DFT results

r²SCAN+D3(BJ) gives monoclinic indium monoselenide a computed smallest direct gap of 1.402 eV. Experimentally, InSe (hexagonal layered) has a smallest direct gap of 1.4 eV.

r²SCAN+rVV10 gives B₆P₅N in Cm (+3% [100]/[010] shear strain) a computed smallest direct gap of 2.061 eV.

PW91 gives cubic SrTiO3 in Pm-3m a computed smallest direct gap of 2.203 eV. In the lab, it shows a smallest direct gap of 3.75 eV (perovskite, ellipsometry).

PBE predicts that HfSiC2 in P3m1 has a computed smallest direct gap of 0.833 eV.

LDA gives NaCs₃H₄ in Pmmm a computed smallest direct gap of 1.109 eV.

WC predicts that a 2D sheet of GeBiSbTe₄ (in-plane εxx = εyy = +1%) has a computed smallest direct gap of 0.558 eV.

GFN1-xTB (tight binding) gives HfTi₃O₈ in Cm (+3.6% [001]/[010] shear strain) a computed smallest direct gap of 2.064 eV.

PBE predicts that MgZn₅O₆ in P3m1 (ε_biax = +2% in the (0001) plane, all other strains zero) has a computed smallest direct gap of 0.923 eV.

PBE predicts that InGaPAs in Pm has a computed smallest direct gap of 0.352 eV.

PBEsol predicts that Pb₃ZrTi₂O₉ in Pmm2 (ε_biax = +2% in the (100) plane, all other strains zero) has a computed smallest direct gap of 2.265 eV.

r²SCAN0 predicts that GeSi₇ in Cm (relaxed from P1) has a computed smallest direct gap of 2.354 eV.

HSE06@PBE predicts that ilmenite-type lithium tantalate in R3̄ has a computed smallest direct gap of 6.339 eV. In experiments on LiTaO3 (R3c), the smallest direct gap is 4.9 eV (298 K).